Computed values

compound	space group	case	functional	remark	result	measured
As1 Ba1 Mo1 O6	P312	-	DFT-PBEsol	doubtful	lowest zone-center optical phonon frequency (negative if imaginary) 85.68 cm-1	-
Rb2YScS4	P-3m1	-	optB88-vdW	-	computed lowest direct bandgap 2.460 eV	-
Ca3 Nb1 O4	P2/c	-	DFT-HSE06	-	electronic DOS in a window of about ±0.4 eV centered on the Fermi energy 0.099 states/eV per atom	-
V2In	I4/mmm	-3% biaxial strain in the (001) plane	PET-MAD-S 1.6 (machine-learned potential)	without LO-TO splitting	ω_max(Γ) 356 cm-1	-
Al1 Bi1 O3	P4mm	at 5 GPa	DFT-HSE06	-	unit-cell parameter a 3.692 Å; c-axis length 3.931 Å; crystal density 8.800 g/cc; mean distance to the closest neighbouring atom 1.940 Å; shortest Al–neighbor distance in the first coordination shell 1.818 Å; distance from aluminum to the furthest atom in its first coordination sphere 1.863 Å	Al1 Bi1 O3 (perovskite, R3c) at ambient pressure: density 8.201 g/cm³ (from unit-cell volume)
Zn3Se2Te	P3m1	-	DFT-PBEsol	-	formation energy -0.55 eV per atom	-
Ni2 Ti1	Cmcm	-	DFT-r2SCAN	-	electronic DOS in a window of about ±0.4 eV centered on the Fermi energy 0.794 states/eV per atom; maximum zone-centre phonon frequency ω_max of the modelled cell 288.0 cm-1	-
Hf1 Si2 Ta3	Fmm2	-	DFT (LDA)	-	electronic DOS in a window of about ±0.4 eV centered on the Fermi energy 0.559 states/eV per atom	-
Hf1 N6 Nb2 Ti2 Zr1	Amm2	-	DFT-r2SCAN	-	Hf–neighbour distance averaged over the 6 closest atoms 2.201 Å	-
ordered Ge0.25Si0.75	P-6m2	-3% biaxial strain in the (0001) plane, other dimensions held	r2SCAN-L	-	computed bandgap energy 0.54 eV	-
Hf1 Mo1 S4	C2/c	-	r2SCAN+rVV10	-	crystal density 5.551 g/cc; mean distance to the closest neighbouring atom 2.411 Å; unit-cell parameter a 11.79 Å; lattice parameter b 6.966 Å; c-axis length 5.866 Å; ∠(a, c) of the conventional cell 91.18 degrees	-
GdRbO2	R-3m	-	DFT-PBEsol	-	mean atomic volume 19.9 Å^3/atom	volume 17.79 Å³/atom (diffraction)